DFT results

Formula  Space group  expt.  Theory  Remark  Magnetic moment per atom [μ_B/atom]
Li2MnGe  I4/mmm  -  r²SCAN  -  0.00
ordered Cd0.4Zn0.6O  C2  -  r²SCAN  -  0.00
Au2Hf2O5  Pmn21  -  r²SCAN  the magnetic order is undecided  0.01
SrZr2N2S2  R-3m  -  r²SCAN  -  0.00
Sr4CuO5  Cmcm  -  r²SCAN  -  0.00
Al2MoSe4  P63/mmc  -  r2SCAN+rVV10  the magnetic order is undecided  0.00
BaCaY2S5  P21/m  -  r²SCAN  -  0.00
Fe3Co3Pt2  R-3m  -  r²SCAN  -  1.93
FePtInO5  Pbam  -  r2SCAN+U  -  0.00
Na2Ba5Sr10Si32  P1  -  r²SCAN  -  0.00
Mg3InN3  R-3m  -  r²SCAN  -  0.00
Fe6IrO12  R-3  -  r²SCAN  -  0.00
Cu3GeO5  P63/mmc  -  r²SCAN  -  0.33
BaMnFeS4  C2/m  -  r²SCAN  the magnetic order is undecided  0.00
PaZr3Re6Os2  P3m1  -  r²SCAN  -  0.00
CuIn2WO4  P21/c  -  r²SCAN  -  0.00
KCuCl2F  P-1  -  r²SCAN  the magnetic order is undecided  0.00
Rb8Ba6Lu6SnTe7O42  R-3  -  r²SCAN  -  0.00
La6Mg5Ti5O24  P-1  -  r²SCAN  -  0.00
Li3Pm2TlSn  R3m  -  r²SCAN  4f moments left out  0.00
KAuSe2  P4/mbm  -  r2SCAN+rVV10  -  0.00
Ra2HfO4  P21/c  -  HSE06  -  0.00
MnCoGa2  P4/mmm  MnCoGa2 (Fm-3m): saturation moment per atom 0.335 μB (5 K, magnetometry)  r²SCAN  -  0.65
Ac2PdSiO6  P21/c  -  r²SCAN  -  0.00
V7Co5H10  P4/mmm  -  r²SCAN  -  0.47
CuIn2Si2N5  Cmc21  -  r²SCAN  -  0.00
TaFe2As3  Pnma  -  r2SCAN+rVV10  -  0.83
Al2SnAs2  Pmn21  -  r2SCAN+rVV10  -  0.00
LiTa2H6  R-3m  -  r²SCAN  -  0.00
PrCd3O5  Cmcm  -  r²SCAN  4f moments left out; the magnetic order is undecided  0.11
Rb2HgSnTe4  I-42m  -  r2SCAN+rVV10  -  0.00
NiMnAl2O6  R3  -  HSE06  the magnetic order is undecided  0.10